DFT results

Compound; Space group; System; Method; Volume per atom [Å3/atom]; measured
Mg6IrCu2; P-3m1; -; AM05; 17; -
Al6NbPt3Ta2; Cmmm, #65; -; PET-OMat-S (machine-learned potential); 16; -
CsCl-type RuTi; -; -1.5% uniaxial strain along [111]; hybrid DFT (HSE06); 14; unstrained RuTi (Pm-3m): volume = 14.42 Å³/atom (diffraction)
PtRh; R-3m, #166; -; BEEF-vdW; 15; -
RuV2W; Fm-3m, #225; at 3 GPa; SevenNet-0 (machine-learned potential); 14; -
MgHgZn2Se4; I-42m; -; SevenNet-0 (machine-learned potential); 26; -
Se3TeTiW; P3m1, #156; -; rVV10; 23; -
Co3FeGa6Ru2; C2/m, #12; -; SOGGA11; 13; -
Bi3SbS4F4; Pm; -; PET-MAD-S 1.6+D3(BJ) (machine-learned potential); 19; -
Sc4PS3; Pm-3m; -; DFT-PBEsol; 17; -
BiS2Sc; C2/c, #15; -; DFT (r2SCAN); 25; -
C4SiTa2W; P3m1, #156; +0.8% biaxial strain in the (0001) plane; r2SCAN+SOC; 13; -
Ba3O9SrTa2; P-3m1, #164; +1.2% biaxial strain in the (10-10) plane; PET-OMat-S (machine-learned potential); 16; unstrained Ba3O9SrTa2 (P63/mmc): volume = 16.34 Å³/atom (diffraction)
BaCu2GeSe4; I222, #23; +0.75% biaxial strain in the (001) plane; PBE0; 27; -
AuLaMgPt; R3m, #160; -; revTPSS; 22; -
Pd3TaTi4; P4/mmm, #123; -; DFT (r2SCAN); 16; -